Calculations on gamma-dinickel orthosilicate with HSE06 yield a volume of 9.3 Å^3/atom. In experiments on Ni2SiO4 (Fd-3m), the volume is 9.30 Å³/atom (296 K, diffraction).